BaBe2As2 (I4/mmm), temperature: 300 by Boltzmann equation in r2SCAN+rVV10 -> mean lattice thermal conductivity at 300 K by the Boltzmann equation in r2SCAN 5.94 W/(m K), lattice thermal conductivity in r2SCAN with dispersion forces at 300 K in the worst direction 3.94 W/(m K), ratio of the lattice thermal conductivity in r2SCAN with dispersion forces at 300 K in the best direction to that in the worst 1.8, mean width of the phonons, as a share of their frequency, in r2SCAN with dispersion forces at 300 K 1.6 %, share of the lattice thermal conductivity that is tunnelling between modes at 300 K by the Boltzmann equation in r2SCAN 2.21 %
LaSiN2H (Pca21), temperature: 300 by Boltzmann equation in r2SCAN -> mean lattice thermal conductivity at 300 K by the Boltzmann equation in r2SCAN 15.52 W/(m K), lattice thermal conductivity in its worst direction at 300 K by the Boltzmann equation in r2SCAN 10.46 W/(m K), ratio of the best direction's lattice thermal conductivity to the worst's at 300 K by the Boltzmann equation in r2SCAN 1.89, mean width of the phonons, as a share of their frequency, at 300 K by the Boltzmann equation in r2SCAN 1.07 %, share of the lattice thermal conductivity that is tunnelling between modes at 300 K by the Boltzmann equation in r2SCAN 1.60 %
YRh(BO3)2 (R-3), temperature: 300 by Boltzmann equation in r2SCAN -> mean lattice thermal conductivity at 300 K by the Boltzmann equation in r2SCAN 14.07 W/(m K), lattice thermal conductivity in its worst direction at 300 K by the Boltzmann equation in r2SCAN 12.32 W/(m K), ratio of the best direction's lattice thermal conductivity to the worst's at 300 K by the Boltzmann equation in r2SCAN 1.21, mean width of the phonons, as a share of their frequency, at 300 K by the Boltzmann equation in r2SCAN 1.07 %, share of the lattice thermal conductivity that is tunnelling between modes at 300 K by the Boltzmann equation in r2SCAN 1.96 %
Mg3Zn5O8 (Pmn21), temperature: 300 by Boltzmann equation in r2SCAN -> mean lattice thermal conductivity at 300 K by the Boltzmann equation in r2SCAN 23.61 W/(m K), lattice thermal conductivity in r2SCAN at 300 K in the worst direction 12.72 W/(m K), ratio of the lattice thermal conductivity in r2SCAN at 300 K in the best direction to that in the worst 2.3, mean width of the phonons, as a share of their frequency, in r2SCAN at 300 K 0.7 %, share of the lattice thermal conductivity that is tunnelling between modes at 300 K by the Boltzmann equation in r2SCAN 2.75 %
ZnAl4ON4 (R3m), temperature: 300, grain: 20 by Boltzmann equation in r2SCAN -> mean lattice thermal conductivity at 300 K by the Boltzmann equation in r2SCAN 57.78 W/(m K), lattice thermal conductivity in its worst direction at 300 K by the Boltzmann equation in r2SCAN 23.98 W/(m K), ratio of the best direction's lattice thermal conductivity to the worst's at 300 K by the Boltzmann equation in r2SCAN 3.11, mean width of the phonons, as a share of their frequency, at 300 K by the Boltzmann equation in r2SCAN 0.40 %, share of the lattice thermal conductivity that is tunnelling between modes at 300 K by the Boltzmann equation in r2SCAN 1.00 %, lattice thermal conductivity in r2SCAN at 300 K in grains of 20 nm 16.0 W/(m K)
La2HgThO6 (R-3m), temperature: 300 by Boltzmann equation in r2SCAN -> mean lattice thermal conductivity at 300 K by the Boltzmann equation in r2SCAN 6.05 W/(m K), mean width of the phonons, as a share of their frequency, in r2SCAN at 300 K 2.5 %, share of the lattice thermal conductivity that is tunnelling between modes at 300 K by the Boltzmann equation in r2SCAN 3.25 %
NbReSe4 (Pmma), temperature: 300 by Boltzmann equation in r2SCAN+rVV10 (remark: relaxed again to a volume 9% larger than its try's) -> mean lattice thermal conductivity at 300 K by the Boltzmann equation in r2SCAN 24.18 W/(m K), lattice thermal conductivity in r2SCAN with dispersion forces at 300 K in the worst direction 2.44 W/(m K), ratio of the best direction's lattice thermal conductivity to the worst's at 300 K by the Boltzmann equation in r2SCAN 14.78, mean width of the phonons, as a share of their frequency, in r2SCAN with dispersion forces at 300 K 0.3 %, share of the lattice thermal conductivity that is tunnelling between modes at 300 K by the Boltzmann equation in r2SCAN 0.17 %
zincblende magnesium selenide, temperature: 300, grain: 20 by Boltzmann equation in r2SCAN -> mean lattice thermal conductivity at 300 K by the Boltzmann equation in r2SCAN 26.87 W/(m K), lattice thermal conductivity in its worst direction at 300 K by the Boltzmann equation in r2SCAN 26.87 W/(m K), ratio of the best direction's lattice thermal conductivity to the worst's at 300 K by the Boltzmann equation in r2SCAN 1.00, mean width of the phonons, as a share of their frequency, at 300 K by the Boltzmann equation in r2SCAN 0.74 %, share of the lattice thermal conductivity that is tunnelling between modes at 300 K by the Boltzmann equation in r2SCAN 0.65 %, mean lattice thermal conductivity in r2SCAN at 300 K in grains of 20 nm 5.5 W/(m K)
Ag5Mn4Ga5CrTe15 (Cm), temperature: 300 by Boltzmann equation in r2SCAN (remark: without scattering by spins) -> mean lattice thermal conductivity at 300 K by the Boltzmann equation in r2SCAN 1.03 W/(m K), lattice thermal conductivity in its worst direction at 300 K by the Boltzmann equation in r2SCAN 0.91 W/(m K), ratio of the best direction's lattice thermal conductivity to the worst's at 300 K by the Boltzmann equation in r2SCAN 1.25
Sb2Te3 (Pnma), temperature: 300 by Boltzmann equation in r2SCAN+rVV10 -> mean lattice thermal conductivity at 300 K by the Boltzmann equation in r2SCAN 0.90 W/(m K), mean width of the phonons, as a share of their frequency, at 300 K by the Boltzmann equation in r2SCAN 3.09 %, share of the lattice thermal conductivity that is tunnelling between modes at 300 K by the Boltzmann equation in r2SCAN 14.45 % [measured: Sb2Te3 (R-3m): thermal conductivity = 2.4 W/(m K) (300 K, less the electrons' part)]
V2O5 (vanadium pentoxide) (P4/n), temperature: 300 by Boltzmann equation in r2SCAN+rVV10 -> mean lattice thermal conductivity at 300 K by the Boltzmann equation in r2SCAN 3.85 W/(m K), lattice thermal conductivity in its worst direction at 300 K by the Boltzmann equation in r2SCAN 1.76 W/(m K), ratio of the best direction's lattice thermal conductivity to the worst's at 300 K by the Boltzmann equation in r2SCAN 2.78, mean width of the phonons, as a share of their frequency, at 300 K by the Boltzmann equation in r2SCAN 4.70 %, share of the lattice thermal conductivity that is tunnelling between modes at 300 K by the Boltzmann equation in r2SCAN 16.00 % [measured: V2O5 (Pmmn): thermal conductivity = 4.4 W/(m K) (298 K)]
Zn4BiSb7 (P2_1), temperature: 300 by Boltzmann equation in r2SCAN+rVV10 -> mean lattice thermal conductivity at 300 K by the Boltzmann equation in r2SCAN 4.87 W/(m K), lattice thermal conductivity in its worst direction at 300 K by the Boltzmann equation in r2SCAN 4.08 W/(m K), ratio of the best direction's lattice thermal conductivity to the worst's at 300 K by the Boltzmann equation in r2SCAN 1.31, mean width of the phonons, as a share of their frequency, at 300 K by the Boltzmann equation in r2SCAN 1.03 %, share of the lattice thermal conductivity that is tunnelling between modes at 300 K by the Boltzmann equation in r2SCAN 1.37 %
CdAsP (Pna2_1), temperature: 300 by Boltzmann equation in r2SCAN+rVV10 -> mean lattice thermal conductivity at 300 K by the Boltzmann equation in r2SCAN 5.90 W/(m K), lattice thermal conductivity in its worst direction at 300 K by the Boltzmann equation in r2SCAN 5.28 W/(m K), ratio of the best direction's lattice thermal conductivity to the worst's at 300 K by the Boltzmann equation in r2SCAN 1.19, mean width of the phonons, as a share of their frequency, at 300 K by the Boltzmann equation in r2SCAN 1.23 %, share of the lattice thermal conductivity that is tunnelling between modes at 300 K by the Boltzmann equation in r2SCAN 0.99 %
CaAl2Sb2 (R-3m), temperature: 300 by Boltzmann equation in r2SCAN+rVV10 -> mean lattice thermal conductivity at 300 K by the Boltzmann equation in r2SCAN 10.30 W/(m K), lattice thermal conductivity in r2SCAN with dispersion forces at 300 K in the worst direction 9.82 W/(m K), ratio of the lattice thermal conductivity in r2SCAN with dispersion forces at 300 K in the best direction to that in the worst 1.1, mean width of the phonons, as a share of their frequency, in r2SCAN with dispersion forces at 300 K 0.9 %, share of the lattice thermal conductivity that is tunnelling between modes at 300 K by the Boltzmann equation in r2SCAN 0.83 %
Ac2O3 (P-3m1), temperature: 300 by Boltzmann equation in r2SCAN -> mean lattice thermal conductivity at 300 K by the Boltzmann equation in r2SCAN 3.65 W/(m K), lattice thermal conductivity in r2SCAN at 300 K in the worst direction 3.40 W/(m K), ratio of the best direction's lattice thermal conductivity to the worst's at 300 K by the Boltzmann equation in r2SCAN 1.13, mean width of the phonons, as a share of their frequency, at 300 K by the Boltzmann equation in r2SCAN 3.50 %, share of the lattice thermal conductivity that is tunnelling between modes at 300 K by the Boltzmann equation in r2SCAN 5.00 %
LiGaGeSi4As2 (R3m), temperature: 300 by Boltzmann equation in r2SCAN+rVV10 -> mean lattice thermal conductivity at 300 K by the Boltzmann equation in r2SCAN 22.60 W/(m K), lattice thermal conductivity in r2SCAN with dispersion forces at 300 K in the worst direction 5.34 W/(m K), ratio of the lattice thermal conductivity in r2SCAN with dispersion forces at 300 K in the best direction to that in the worst 5.8, mean width of the phonons, as a share of their frequency, in r2SCAN with dispersion forces at 300 K 0.6 %, share of the lattice thermal conductivity that is tunnelling between modes at 300 K by the Boltzmann equation in r2SCAN 1.46 %